DFT results

1. β-magnesium orthosilicate: a hybrid's calculation of manganese's light (HSE06 ΔSCF on r2SCAN+U's structure, scaled to measurement) emission energy E_em of Mn²⁺ 1.51 eV